Simulation summary

LiCrAsBr in P3m1 was studied in MACE-MPA-0 (machine-learned potential), where its volume equals 19.7 Å³ per atom.

Within PBEsol, InSc2AlO6 in R3 (+0.5% biaxial strain in the (0001) plane) is found to have a volume of 11.1 Å³ per atom.

PbZnSSe in R3m was studied in PBEsol, where its volume equals 27.6 Å³ per atom.

When ScAl3C3 (P63/mmc) is measured, the volume is 11.68 Å³/atom (diffraction). ScAl3C3 in P63/mmc was studied in r2SCAN, where its volume equals 11.6 Å³ per atom.

SnCdSeTe in R3m was studied in LDA, where its volume equals 26.0 Å³ per atom.

Within PBEsol, Al4AsSb3 in R3m (+3% biaxial strain parallel to (0001)) is found to have a volume of 28.8 Å³ per atom.

Measurements on unstrained HFeO2 (Pnma) find a volume of 8.55 Å³/atom (298 K, diffraction). alpha-HFeO2 (+0.75% biaxial strain parallel to (001)) was studied in PBE (remark: not the ground state), where its volume equals 8.8 Å³ per atom.

GaAl4Sb5 in Imm2 (+2% uniaxial deformation along [010]) was studied in PET-MAD-S 1.6 (machine-learned potential), where its volume equals 29.7 Å³ per atom.

Within MACE-MPA-0 (machine-learned potential), Ni3Cu3Sn2 in Pm (under 10 GPa pressure) is found to have a volume of 12.7 Å³ per atom.

Ru5Co in P-6m2 was studied in PET-OMat-S (machine-learned potential), where its volume equals 13.3 Å³ per atom.

Within r2SCAN, Hf2ZrVO8 in Cmmm is found to have a volume of 11.9 Å³ per atom.

In the lab, Cu (Fm-3m) at ambient pressure shows a volume of 11.81 Å³/atom (diffraction). Within LAK, Cu in Fm-3m (under 6 GPa pressure) is found to have a volume of 11.7 Å³ per atom.

Within PBE, Cd2SnSe3 in P-3m1 is found to have a volume of 24.9 Å³ per atom.

CrMoB8 in C2/m (+3% biaxial strain parallel to (010)) was studied in PET-OMat-S (machine-learned potential), where its volume equals 8.4 Å³ per atom.

Sn2AlTaO6 in P4/mmm was studied in MACE-MPA-0 (machine-learned potential), where its volume equals 12.4 Å³ per atom.

Within SCAN, PbNbAsO6 in P312 is found to have a volume of 13.6 Å³ per atom.

Within LDA, WMoS3Se in P3m1 (+0.8% biaxial strain parallel to (0001)) is found to have a volume of 17.8 Å³ per atom.

InGaSb2 in P3m1 (-1% biaxial strain parallel to (0001)) was studied in PBE, where its volume equals 32.7 Å³ per atom.

CaMn2SbBi in P3m1 was studied in LDA, where its volume equals 23.4 Å³ per atom.

Within MACE-MPA-0 (machine-learned potential), Ni2In-type FeNiGe (+2.4% biaxial strain parallel to (11-20)) is found to have a volume of 12.6 Å³ per atom.

Hg3SSeTe in P3m1 was studied in PBE, where its volume equals 31.5 Å³ per atom.

Within PBE, CoPtGeSi in P21 is found to have a volume of 14.1 Å³ per atom.

Within PBE, NaBaTiBiO6 in F-43m is found to have a volume of 13.8 Å³ per atom.

Experimentally, unstrained CuO (C2/c) has a volume of 9.85 Å³/atom (diffraction). Within CHGNet 0.3.0 (machine-learned potential), CuO in P42/mmc (+1.2% uniaxial deformation along [001]) is found to have a volume of 11.1 Å³ per atom.

Within EAM (force field), AgPt in P3m1 is found to have a volume of 15.8 Å³ per atom.

In experiments on ZrGeO4 (I41/a), the volume is 10.41 Å³/atom (diffraction). Within vdW-DF-cx, ZrGeO4 in P-4m2 is found to have a volume of 10.7 Å³ per atom.

TaTi3Si2Ge2 in Pmmm was studied in MACE-MPA-0 (machine-learned potential), where its volume equals 15.8 Å³ per atom.

In the lab, NaF (Fm-3m) shows a volume of 12.44 Å³/atom (303 K, diffraction). rock-salt NaF in Fm-3m was studied in PBE, where its volume equals 12.9 Å³ per atom.

Within PET-OMat-S (machine-learned potential), Y2InN3 in P-3m1 is found to have a volume of 14.2 Å³ per atom.

WMoSb2 in P-6m2 was studied in PET-MAD-S 1.6 (machine-learned potential), where its volume equals 19.7 Å³ per atom.

Within PBEsol, Zr2Mo5CrN8 in P2/m (under 9 GPa pressure) is found to have a volume of 9.8 Å³ per atom.

CoPt3Cu2 in P3m1 (-3% biaxial strain parallel to (11-20)) was studied in PET-OMat-S (machine-learned potential), where its volume equals 13.4 Å³ per atom.